Computed values

r2SCAN+rVV10 gives tetragonal SrRuO3 [I4/mcm, no. 140] (at 5 gigapascals) a DOS at the Fermi level of 0.247 states/eV per atom, a spin polarisation near the Fermi level of -98.18 % and a maximum local spin moment of 1.427 μ_B. When SrRuO3 (Pnma) is measured, the ordered moment is 1.4 μB (for Ru, at a low temperature, by neutron diffraction, on a powder).